hybrid DFT (HSE06) run on ZrVN2 (Pmma) finished: calculated energy gap = 0.00 eV
DFT (r2SCAN) run on TaNbAgNi (P4mm) finished: crystallographic density Dx = 11.40 g/cc, average nearest-neighbor distance = 2.669 Å, lattice parameter a = 3.158 Å, cell length c = 6.430 Å, average distance from the Ag site to its 9 nearest neighbors = 2.786 Å
SevenNet-0 (machine-learned potential) run on Y3Lu5O4 (C2) finished: Hill-averaged shear modulus GH = 36.54 GPa, E_VRH = 99.12 GPa, ν (Hill average) = 0.356, longitudinal acoustic velocity (polycrystalline average) = 4.332 km/s, polycrystalline transverse sound velocity = 2.047 km/s, elastic Debye temperature θD = 256.4 K
DFT (r2SCAN) run on PbGa2S2Se2 (Cccm) (remark: without LO-TO splitting) finished: highest-frequency Γ mode without LO–TO splitting = 379 1/cm
DFT (r2SCAN) run on KHg2InSe4 (I222), +4.5% shear strain between [100] and [010] finished: strain energy = 2.726 meV/atom, τ_shear = 0.617 GPa
DFT (PBEsol) run on Cu4Zn2Si2Se5S3 (P1), +2.25% shear strain between [001] and [100] finished: strain energy = 0.855 meV/atom, τ_shear = 0.625 GPa
hybrid DFT (HSE06) run on w-boron arsenide, -4.5% uniaxial strain along [0001], other dimensions held finished: calculated minimum direct band gap = 2.568 eV [measured: unstrained BAs (zinc blende, F-43m): smallest direct gap 4.12 eV (300 K, spectroscopic ellipsometry)]
DFT (PBEsol) run on ZnAlAsS (R3m) (remark: doubtful) finished: static εr = 10.6